Simulation summary

Crystal	Symmetry	System	Theory	Remark	Result	experiment
(010)-oriented orthorhombic lithium selenoindate surface	-	17.1 Å thick film	PBE0@PBE	-	theoretical Eg^dir 3.258 eV	bulk LiInSe2 (Pna21): band gap 2.85 eV
Si2GeSn	#156	Sb substituting for Sn (SbSn) (site 2 of 2), on 1 of 8 sublattice sites	PBEsol	-	near-Fermi-level density of states (DOS, window half-width ≈ 0.4 eV) 0.139 states/eV per atom	-
β-InSe	P63/mmc	sheet, 3 layers	HSE06@PBE	-	electron affinity (EA) 4.5 eV	InSe (layered, R3m): electron affinity 4.45 eV (few layers)
Sr3CdF8	#221	Hg substituting for Cd (HgCd), on 1 of 4 sublattice sites	PBE	doubtful	substitution energy 2.0 eV	-
(11-20)-oriented WZ gallium monoarsenide surface	-	4.1 Å thick film	PBE0@PBE	-	theoretical Eg^dir 3.209 eV	bulk GaAs (zincblende, F-43m): band gap 1.42 eV (297 K, earlier measurement quoted from literature)
NaCl-type cadmium(II) telluride	-	-	PBEsol	doubtful	near-Fermi-level density of states (DOS, window half-width ≈ 0.4 eV) 0.379 states/eV per atom	-
(110)-oriented cubic aluminium antimonide surface	-	17.5 Å thick film	RPBE	doubtful: it includes the strain energy of another functional's geometry	specific surface energy 0.5 J/m^2	-
Ca3SnTe4	#221	-	PET-MAD-S 1.6 (machine-learned potential)	-	E_f -1.5 eV atom⁻¹	-
boron nitride	#156	at a (0001) biaxial strain of +1%	LDA	-	theoretical largest gap near EF 4.108 eV; theoretical energy gap between occupied and unoccupied states 4.108 eV	unstrained BN (phase not stated): band gap 6.0 eV (indirect)
tantalum dioxide fluoride	#131	-	PBEsol	-	theoretical band-gap energy 2.1 eV	TaO2F (perovskite-type with empty A site, Pm-3m): band gap 4.1 eV (powder, diffuse reflectance)
ScIn3	-	film, in (111) orientation,, thickness ≈ 13 Å, Ga substituted for the outermost In	PBEsol	-	near-Fermi-level density of states (DOS, window half-width ≈ 0.2 eV) 0.484 states/eV per atom	-
(100)-oriented sodium bismuth disulfide surface	#43	6.1 Å thick film	revPBE+D3(BJ)	-	E_vac − E_VBM 4.8 eV	-
ZrO2	P42/nmc	(101) surface, 14.7 Å film	HSE06	-	E_vac − E_VBM 7.8 eV	-
wurtzite boron monophosphide	#186	Ga substituting for B (GaB), on 1 of 18 sublattice sites	PET-OMat-S+D3(BJ) (machine-learned potential)	-	substitution energy 1.9 eV	-
wurtzite zinc monoxide	#186	N substituting for O (NO), with 6.25% nitrogen	r²SCAN	-	total spin magnetic moment of the cell 1 Bohr magnetons; highest spin moment of any atom 0.324 Bohr magnetons	-
Cu2InGaO4	#164	neutral Ga-site vacancy (VGa), 32-atom cell, chemical potentials of the pure elements	PBEsol	-	E_f 6.5 eV	-
B-ditantalum pentoxide	#15	-	r²SCAN	-	shortest interatomic distance 1.843 Å	-
(100)-oriented SrLaBi surface	#139	7.3 Å thick film	PET-MAD-S 1.6 (machine-learned potential)	-	specific surface energy 0.7 J/m^2	-
(100)-oriented ScVAlAs surface	#31	7.5 Å thick film	PBE	-	workfunction 3.8 eV	-
BiSbTe3	#12	2D sheet, thickness 1 layer	PBE+D3(BJ)	-	E_f -0.1 eV atom⁻¹	-
Al2PbGeI2	-	Sn substituting for Ge in a sheet, 1 in 4	LDA	doubtful	workfunction 4.3 eV	-
InAl2N3	-	film, in (11-20) orientation,, thickness ≈ 10 Å, indices referred to the ordered cell, Y substituted for the outermost In	HSE06@PBE	-	electron affinity (EA) 2.3 eV	-
(11-20)-oriented TiCuAl3 surface	#156	8.3 Å thick film	PBEsol	-	workfunction 4.2 eV	-
(010)-oriented Ba2Bi2O2Se3 surface	#12	4.2 Å thick film	PBE	-	electron affinity (EA) 2.4 eV	-